Formula; Space group; Method; Remark; Result; experimental value
rh-indium sesquioxide; -; GGA-PBEsol; without LO-TO splitting; highest-frequency Γ mode without LO–TO splitting 589 cm⁻¹; highest zone-centre phonon 590.3 cm⁻¹ (powder, room-temperature Raman scattering)
orthorhombic hafnium zirconium oxide (HfZr3O8); C222, no. 21; MACE-MPA-0+D3(BJ) (machine-learned potential); -; lowest zone-centre optic mode frequency (negative when imaginary) 95.61 cm⁻¹; -